compound	symmetry	system	experiment	functional	remark	result
WS2	P63/mmc	+3% biaxial strain in the (0001) plane	unstrained WS2 (P63/mmc): band gap = 1.38 eV	LDA	-	calculated Eg 0.6 eV
Ta2ZnSn	Pmmm	(001) plane strained biaxially by -0.8%	-	SCAN	doubtful	mean carrier speed at the Fermi energy 4.723 10⁵ m/s
chalcopyrite LiInTe2	-	(001) plane strained biaxially by +1.5%	unstrained LiInTe2 (tetragonal, I-42d): band gap = 1.5 eV (direct)	PBEsol	-	calculated minimum direct energy gap 1.407 eV
YGa5Al2O12	R3	-	-	vdW-DF	-	effective mass of electrons 0.31 m0